First-principles data

Q: What does PET-OMAD-S (machine-learned potential) give for rutile germanium dioxide?
A: The volume is 9.4 Å³ per atom.
Experimentally, it has a volume of 9.22 Å³/atom (diffraction).

Task: estimate the DFT-PBE result for Ta4W2CN5 in Pm, #6.
Answer: volume 11.4 Å³ per atom

Q: What does DFT-PBEsol give for WSiC2 in Pmn2_1, #31?
A: The volume is 11.5 Å³ per atom.

Q: What does SevenNet-l3i5 (machine-learned potential) give for ZnZr2NiIn in Cmmm, #65?
A: The volume is 18.5 Å³ per atom.

Q: What does SevenNet-0 (machine-learned potential) give for CsBSe3 in P2_1/c, #14?
A: The volume is 31.2 Å³ per atom.
In experiments on it, the volume is 28.56 Å³/atom (diffraction).

Task: estimate the DFT (LDA) result for copper (Cu) in Fm-3m, #225.
Answer: volume 10.9 Å³ per atom
In experiments on it, the volume is 11.58 Å³/atom (diffraction).

Q: What does PET-OMAD-S+D3(BJ) (machine-learned potential) give for rock-salt BaTe in Fm-3m?
A: The volume is 40.0 Å³ per atom.
In the lab, it shows a volume of 42.62 Å³/atom (diffraction).

Q: What does SevenNet-0+D3(BJ) (machine-learned potential) give for ordered Hf0.5Ti0.5NCl in P2_1/m, #11?
A: The volume is 17.8 Å³ per atom.

Q: What does DFT-PBEsol give for titanium dioxide-II?
A: The volume is 10.2 Å³ per atom.
Experiment gives TiO2 (P42/mnm) a volume of 10.41 Å³/atom (diffraction).

Task: estimate the PET-MAD-S 1.6 (machine-learned potential) result for Mg5Pb in P-62m, #189.
Answer: volume 23.5 Å³ per atom

Q: What does DFT-PBEsol give for Na3Ba3Bi2P in P-6?
A: The volume is 32.7 Å³ per atom.

Q: What does EAM (force field) give for Ti3Cu2Al in Pmmn, #59 (remark: doubtful: it relaxed to a cell whose proportions differ from the given one's by over 8%)?
A: The volume is 15.6 Å³ per atom.

Task: estimate the MACE-MPA-0 (machine-learned potential) result for ZnAl2S4 in Fd-3m.
Answer: volume 18.4 Å³ per atom
As measured, it has a volume of 17.88 Å³/atom (diffraction).

Task: estimate the DFT-PBEsol result for MgCuSe2 in Pmn2_1, #31.
Answer: volume 22.9 Å³ per atom

Task: estimate the DFT-PBE result for AlBNP in P3m1, #156.
Answer: volume 11.6 Å³ per atom

Task: estimate the PBE+D3(BJ) result for ordered InSe0.75S0.25 in C2/m, #12.
Answer: volume 28.6 Å³ per atom